evGW0@PBEsol run on Ga7NAs6 (R3) finished: calculated band gap = 1.04 eV
SevenNet-l3i5 (machine-learned potential) run on Na2InBiCl6 (R3, #146) finished: E_f = -1.33 eV/atom
HSE06 run on WPtRh (P4/nmm, #129), fixed WPtCu cell finished: average DOS within approximately ±0.2 eV of the Fermi level = 0.696 states/eV per atom
GGA-PBEsol run on CaIrGaZn (R3m, #160) finished: Debye temperature ΘD from the average sound velocity = 221.1 K
GGA-PBEsol run on Fe6SnSi (P4/mmm, #123) finished: elastic stiffness coefficient c13 = 186.2 GPa, elastic stiffness coefficient c33 = 211.1 GPa, elastic stiffness coefficient c44 = 142.8 GPa, largest on-site spin moment = 2.657 μ_B, ν_VRH = 0.333, aggregate compressional wave velocity VP = 5.984 km s⁻¹
PBEsol+D3(BJ) run on Li6NI3 (P-3m1, #164) finished: E_f = -1.10 eV/atom
r²SCAN run on HgCdSe2 (R3m, #160), fixed HgZnSe2 cell finished: ⟨dNN⟩ = 2.561 Å, Cd-site bond length averaged over the 4 nearest neighbours = 2.557 Å
HSE06 run on HfThBr8 (I-4m2, #119), fixed HfThCl8 cell finished: ⟨dNN⟩ = 2.654 Å, average distance from the Br site to its first coordination shell = 2.875 Å
MACE-MPA-0 (machine-learned potential) run on wolframite-type NiMoO4, (010) plane strained biaxially by +2%, remaining dimensions unchanged (remark: not the ground state) finished: E(ε) − E(0) = 9.098 meV per atom, mean in-plane normal stress in the tension-positive convention = 6.253 GPa
SCAN+rVV10 run on InAl2P2Sb (Imm2, #44) finished: calculated band gap = 0.47 eV
GGA-PBEsol run on Ti2MoC (C2/m), on the lattice of Ti2NbC finished: lowest ω_opt(Γ) (< 0 if imaginary) = 89.56 1/cm
LDA run on CaNb2Ru3 (P4/mmm, #123) finished: average DOS within approximately ±0.2 eV of the Fermi level = 0.482 states/eV per atom
GGA-PBEsol run on HfNbMo2C4 (Cmmm, #65) finished: average DOS within approximately ±0.2 eV of the Fermi level = 0.402 states/eV per atom, shear modulus (VRH average) = 201.5 GPa, Young's modulus E in the Hill approximation = 499.3 GPa, ν_VRH = 0.239, aggregate compressional wave velocity VP = 7.736 km s⁻¹, S-wave velocity of the polycrystalline material = 4.530 km s⁻¹
PET-OMAD-S (machine-learned potential) run on CsNaS (R-3m) finished: volume per atom = 33.3 Å3/atom [observed: CsNaS (P4/nmm): volume 30.43 Å³/atom (diffraction)]
GGA-PBEsol run on CdTiO3 (R3c, #161), fixed MgTiO3 cell finished: lowest ω_opt(Γ) (< 0 if imaginary) = 97.11 1/cm, relative permittivity εr (electronic contribution, averaged over directions) = 6.617, polarization-averaged long-wavelength refractive index = 2.572, optical birefringence (extraordinary minus ordinary) = -0.023
WC run on LaCuSi (P63/mmc, #194), fixed LaZnSi cell finished: average DOS within approximately ±0.2 eV of the Fermi level = 0.769 states/eV per atom
r²SCAN run on Ta3Se2 (I4/mmm, #139) finished: average DOS within approximately ±0.4 eV of the Fermi level = 0.494 states/eV per atom
MS1 run on Cd3BeN2O (P4/mmm, #123) finished: average DOS within approximately ±0.2 eV of the Fermi level = 0.089 states/eV per atom
CHGNet 0.3.0 (machine-learned potential) run on In3AlAs3Sb (Pmm2, #25), pressurized to 1 GPa (remark: doubtful: it relaxed to a cell whose proportions differ from the given one's by over 8%; without LO-TO splitting) finished: highest-frequency Γ mode without LO–TO splitting = 248 1/cm
GFN1-xTB (tight binding) run on B5PAs3Sb (R3m) finished: lowest ω_opt(Γ) (< 0 if imaginary) = 73.70 1/cm
rVV10 run on SbS2 (C2) finished: volume per atom = 24.6 Å3/atom
PET-OMAD-S (machine-learned potential) run on Cs2Mg2SnTe4 (C2/m, #12) finished: E_f = -0.86 eV/atom
Stillinger-Weber (force field) run on HgZn5S4Te2 (R3) finished: volume per atom = 23.7 Å3/atom
BEEF-vdW run on Lu2PtAl3 (R-3m, #166) (remark: without LO-TO splitting) finished: highest-frequency Γ mode without LO–TO splitting = 395 1/cm